Compound & Symmetry & System & Theory & Remark & Result & measured \\
\hline
Pb3Zn4S3Te4 & R3m & - & PET-OMat-S (machine-learned potential) & - & energy of formation -0.42 eV/atom & - \\
TiPtSe2Te2 & P3m1 & -1.5% uniaxial strain along [1-100] & rev-vdW-DF2 & - & theoretical band gap 0.00 eV & - \\
Al2Co3Ir2Pt & Pmmm, #47 & ε_biax = +1% in the (001) plane & GGA-PBEsol & - & net moment 0.58 μB/atom & - \\
CaGa4O7 & C2/c, #15 & +0.5% uniaxial strain parallel to [010] & r²SCAN & - & energy relative to the unstrained cell 0.111 meV/atom; uniaxial stress, positive in tension 0.643 GPa & - \\
BaCuLaS2Se & Cmcm, #63 & - & r²SCAN & - & longest distance from La to its first shell of neighbours 2.968 Å & - \\
B4Ni7Pt & Cmm2, #35 & - & r²SCAN & - & density 9.940 g/cm³; mean distance to the nearest neighbour 2.124 Å; lattice constant a 4.294 Å; lattice constant b 7.065 Å; lattice constant c 7.149 Å; mean distance from the Pt site to its 15 nearest neighbours 2.535 Å & - \\
GaS4V2 & Fd-3m, #227 & - & MACE-MPA-0 (machine-learned potential) & not the ground state & lowest optical phonon at the zone centre (negative if imaginary) -52.75 cm⁻¹ & - \\
Pb4Se3Te2Zn & R-3m, #166 & - & HSE & - & theoretical smallest direct gap 0.865 eV; hole mass (harmonic mean over directions) 0.159 m_e & - \\
rock-salt LuBi & Fm-3m & - & PET-OMAD-S (machine-learned potential) & - & volume 29.8 Å³/atom & - \\
Cr2F7K & Cmmm, #65 & keeping the KTi2F7 lattice & r²SCAN+rVV10 & - & largest spin moment on one atom 2.531 μB & - \\
Ti2SnN & P63/mmc & - & GGA-PBEsol & - & reflectance at 589 nm 51.34 %; refractive index at 589 nm 3.233; extinction coefficient at 589 nm 2.943; refractive index at 193 nm 1.586; extinction coefficient at 193 nm 2.322 & - \\
orthorhombic BCr2 & - & - & SevenNet-l3i5 (machine-learned potential) & - & volume 9.4 Å³/atom & BCr2 (I4/mcm): volume 9.67 Å³/atom (diffraction) \\
CuIr3Zn4 & Pmmm, #47 & - & r²SCAN & - & volume 13.4 Å³/atom & - \\
MnSb4Se8 & R-3m, #166 & ε_biax = +0.8% in the (0001) plane & MS0 & - & density of states within about 0.4 eV of the Fermi level 0.379 states/eV per atom; spin polarisation near the Fermi level 10.32 %; largest spin moment on one atom 4.109 μB & - \\
Br5Cs2OTa & I4mm, #107 & keeping the Cs2TaOCl5 lattice & evGW0@PBEsol & - & theoretical smallest direct gap 4.433 eV & - \\
C3Hf3N2V2 & I4/mmm, #139 & keeping the Hf3Nb2C3N2 lattice & SevenNet-0 (machine-learned potential) & - & elastic constant C11 331.1 GPa; elastic constant C12 144.1 GPa; elastic constant C13 152.9 GPa; elastic constant C33 67.93 GPa; elastic constant C44 84.39 GPa & - \\